First-principles data

monoclinic HfS3 [P21/m, No. 11] by r2SCAN+rVV10 → cell length a 5.105 Å, unit-cell edge length b 3.596 Å, unit-cell parameter c 8.982 Å; vs lab value: a = 5.114, b = 3.608, c = 8.974 Å (monoclinic ZrSe3-type, powder XRD, on the paper's own axes)
monoclinic Pb5S2Se2Te [Cm, No. 8] by DFT (r2SCAN) → cell length a 14.44 Å, unit-cell edge length b 4.362 Å, unit-cell parameter c 10.69 Å
PdNiCu4, thin film exposing the (110) face, ~9 Å thick by vdW-DF → work function 4.63 eV
orthorhombic GeS [Amm2, No. 38], point defect Ga_Ge (4-fold site), 1 out of 12 by DFT-LDA (remark: doubtful: it includes the strain energy of another functional's geometry) → energy of substitution 0.04 eV
hexagonal KCdCO3F [P-6c2, No. 188], point defect N_O, 1 out of 18 by DFT (PBEsol) → calculated E_LUMO − E_HOMO 0.961 eV
orthorhombic Fr4AuBr3 [Cmmm, No. 65], neutral point defect V_Au, 32-atom supercell, elemental reference states by SCAN+rVV10 (remark: doubtful: it includes the strain energy of another functional's geometry) → formation energy 0.66 eV
tetragonal LaRuAsO [P4/nmm, No. 129], point defect Zr_La, with 25% zirconium by BEEF-vdW → electronic density of states near the Fermi level (within about 0.4 eV) 0.266 states/eV per atom
monoclinic CuIn2Sb2 [P21/c, No. 14] by r2SCAN+D4+SOC (remark: doubtful: it includes the strain energy of another functional's geometry) → ΔEf 0.02 eV per atom
rhombohedral Sc4AgGa2Al [R-3m, No. 166] by DFT (r2SCAN) → cell length a 4.771 Å, unit-cell parameter c 23.45 Å
ZnGeSn2O6 [R3], Cu substituting for Zn, 1 in 4 by hybrid DFT (HSE06) → calculated largest Eg near the Fermi energy 1.308 eV, calculated E_LUMO − E_HOMO 0.000 eV, net magnetic moment of the simulation cell (spin only) 1 Bohr magnetons, largest local magnetic moment (spin contribution) 0.076 Bohr magnetons
cubic CaYAuSn [F-43m, No. 216] by DFT-LDA (remark: doubtful: it includes the strain energy of another functional's geometry) → ΔEf -0.79 eV per atom
(110) tetragonal Al2AsBi surface [I-42d, No. 122], film thickness 8.5 Å by HSE12+SOC → electron affinity (EA) 3.80 eV
monoclinic Sb2TeSe4 [C2/m, No. 12] by B1WC → calculated band gap 1.01 eV
trigonal Rh2Au3Zn4 [P-3m1, No. 164] by MS-PBEl → electronic density of states near the Fermi level (within about 0.4 eV) 0.262 states/eV per atom
tetragonal CaFeNiSi2 [I-4m2, No. 119], neutral point defect Si_Fe, 45-atom supercell, elemental reference states by hybrid DFT (HSE06) (remark: doubtful: it includes the strain energy of another functional's geometry) → formation energy -0.28 eV
(100) tetragonal CaFePN surface [P4/nmm, No. 129], film thickness 3.6 Å by DFT (r2SCAN) → total magnetic moment per atom 0.49 Bohr magnetons per atom